DFT results

- Ca₉Li₂Ni₄O₃₂PbSi₈ [P1]: r2SCAN (remark: the magnetic order is undecided) net spin moment 0.07 μB per atom
- YNi6Si6 [P4/nbm]: r2SCAN net spin moment 0.00 μB per atom
- bronze-phase O₂Ti: r²SCAN+U net spin moment 0.00 μB per atom
- Sb₃SnTi₂ [Fmm2]: r2SCAN net spin moment 0.00 μB per atom
- Cs3LuAs2 [Ibam]: r2SCAN net spin moment 0.00 μB per atom
- P₂Ra₂S₆ [P2₁/c]: r²SCAN+rVV10 net spin moment 0.00 μB per atom
- Hf₁₅O₄₈RuTi₇W [Cmm2]: r²SCANh net spin moment 0.00 μB per atom
- Mg11Mo12O48 [P-1]: r²SCAN+U net spin moment 0.00 μB per atom
- N₄Zr₃ [I4₁32]: r2SCAN net spin moment 0.00 μB per atom
- C₃CaHf₈N₇Sm [P2/m]: r2SCAN (remark: 4f moments left out) net spin moment 0.00 μB per atom
- Nb3Te2I4 [C2/m]: r²SCAN+D4 net spin moment 0.00 μB per atom
- Cs2WNBr5 [I4mm]: HSE06 net spin moment 0.00 μB per atom
- NO₅SiY₃ [Cmc2₁]: r2SCAN net spin moment 0.00 μB per atom
- NiP₄₀Si₁₉Zn₂₀ [P1]: r2SCAN net spin moment 0.03 μB per atom
- CNTi₂ [P4/nmm]: r2SCAN net spin moment 0.00 μB per atom
- GeHf₂PtScSi [Cmcm]: r2SCAN net spin moment 0.00 μB per atom
- LaO₄Ta [P2₁]: r2SCAN net spin moment 0.00 μB per atom
- GdNi₃ [P3m1]: r2SCAN net spin moment 1.64 μB per atom [lab value: GdNi3 (R-3m): saturation moment per atom = 1.655 μB (polycrystal, 2 K, SQUID hysteresis loops)]
- Hf₃Si₃Ta₂ [P6₃/mcm]: r2SCAN net spin moment 0.00 μB per atom
- Ca5Ir3O12 [P-62m]: r2SCAN (remark: the magnetic order is undecided) net spin moment 0.08 μB per atom
- CGaTiV [P6₃mc]: r2SCAN net spin moment 0.00 μB per atom
- B₈Hf₅PbSn [P3m1]: PBEsol net spin moment 0.00 μB per atom
- AsB₄P₃ [P4̄3m]: r²SCAN+rVV10 net spin moment 0.00 μB per atom
- Rh₂SnTe [Pmn2₁]: r²SCAN+rVV10 net spin moment 0.00 μB per atom